{"compound": "Na2HgMnCl6", "space_group": "R3", "system": "spins ferromagnetic", "method": "PBEsol", "largest spin moment on one atom [μB]": 4.356}
{"compound": "TlAlPo2", "space_group": "I4/mcm", "system": "+3% biaxial strain in the (001) plane", "method": "HSE06", "strain normal to the (001) plane [%]": -1.402}
{"compound": "Sc6PSb5", "space_group": "C2/m", "method": "PET-MAD-S 1.6 (machine-learned potential)", "shear modulus (Hill average) [GPa]": 43.88, "Young's modulus (Hill average) [GPa]": 109.2, "Poisson's ratio (Hill average)": 0.244, "longitudinal speed of sound in a polycrystal [km/s]": 5.015, "transverse speed of sound in a polycrystal [km/s]": 2.917, "elastic Debye temperature [K]": 332.2}
{"compound": "Mg2Pb3Se3S2", "space_group": "Imm2", "method": "HSE06", "volume [Å³ per atom]": 25}
{"compound": "Sn2TeO6", "space_group": "P-31m", "method": "TASK", "hole mass (harmonic mean over directions) [m_e]": 3.402}
{"compound": "GaB3N2As2", "space_group": "Pmm2", "method": "PET-MAD-S 1.6+D3(BJ) (machine-learned potential)", "volume [Å³ per atom]": 15}
{"compound": "double perovskite Ba2FeMoO6", "space_group": "Fm-3m", "method": "PBEsol", "density of states within about 0.2 eV of the Fermi level [states/eV per atom]": 0.187, "spin polarisation near the Fermi level [%]": -100, "largest spin moment on one atom [μB]": 3.659, "experimental value": "ordered moment 4.1 μB (for Fe, give or take 0.1, at 10 K, by neutron diffraction, on a powder)"}
{"compound": "ZrV2N", "space_group": "Cmmm", "system": "at 5 GPa", "method": "r2SCAN", "density of states within about 0.2 eV of the Fermi level [states/eV per atom]": 0.917, "mean Fermi velocity [10⁵ m/s]": 2.185}
{"compound": "CsNaBi2Ti4O12", "space_group": "Amm2", "system": "-1.5% biaxial strain in the (001) plane", "method": "r2SCAN", "remark": "doubtful", "mean electron effective mass [electron masses]": 0.57}
{"compound": "HfAgF6", "space_group": "Fm-3m", "method": "rSCAN", "theoretical band gap [eV]": 0.0}
{"compound": "Pb5H10N2Te2", "space_group": "C2/c", "system": "at 6 GPa", "method": "r²SCAN+rVV10", "theoretical band gap [eV]": 0.8}
{"compound": "VPt", "space_group": "P4/mmm", "method": "PBEsol", "density of states within about 0.2 eV of the Fermi level [states/eV per atom]": 0.669, "mean Fermi velocity [10⁵ m/s]": 4.729, "shear modulus (Hill average) [GPa]": 156.6, "Young's modulus (Hill average) [GPa]": 393.7, "elastic constant C11 [GPa]": 580.4, "elastic constant C12 [GPa]": 74.56}